First-principles data

According to PBE, SnCs4PBr3 (No. 187) has a mass per unit volume of 3.264 g/cm^3, an avg. NN distance r_NN of 3.388 Å, a lattice parameter along the a axis of 10.55 Å, a c lattice constant of 4.856 Å and an avg. NN distance at the Br site (6 neighbors) of 3.791 Å.
At the MACE-MPA-0 (machine-learned potential) level, Ga2InAlAs4 (No. 115) (-0.75% uniaxial strain along [110]) shows a strain energy E_s of 0.177 meV atom⁻¹ and a uniaxial normal stress (compression negative) of -0.304 GPa.
At the PBEsol level, SiSn (No. 51) shows a lattice parameter along the a axis of 4.170 Å, a cell parameter along the b axis of 4.245 Å, a c lattice constant of 6.017 Å, a mass per unit volume of 4.577 g/cm^3, an avg. NN distance r_NN of 2.510 Å and a shortest center-to-vertex distance in the Si coordination polyhedron of 2.430 Å.
Experiment gives unstrained CdSiAs2 (I-42d) a band gap of 1.6 eV. According to HSE06@PBE, cadmium silicon arsenide (No. 122) (on the lattice of ZnSiAs2) has a calculated E_g^dir of 1.854 eV.
According to r2SCAN+D3(BJ)-ATM, Al2Ga2PAs3 (No. 115) (-0.5% biaxial strain in the (001) plane) has an electron effective mass m* of 0.33 m0.
According to PBEsol, Al2Sc3N5 (No. 71) has a volume per atom of 10 Å^3/atom.
In the lab, Si3N4 (beta, P63/m) at ambient pressure shows a highest zone-centre phonon of 1045 cm⁻¹ (ceramic, 300 K, micro-Raman). According to PET-MAD-S 1.6 (machine-learned potential), β-silicon nitride (No. 176) (at 4 GPa) (remark: without LO-TO splitting) has an ω_max(Γ) of 1067 cm^-1.
At the PBE level, ZrHfSi4 (No. 51) shows a maximum first-shell Si–neighbour separation r_max of 2.987 Å.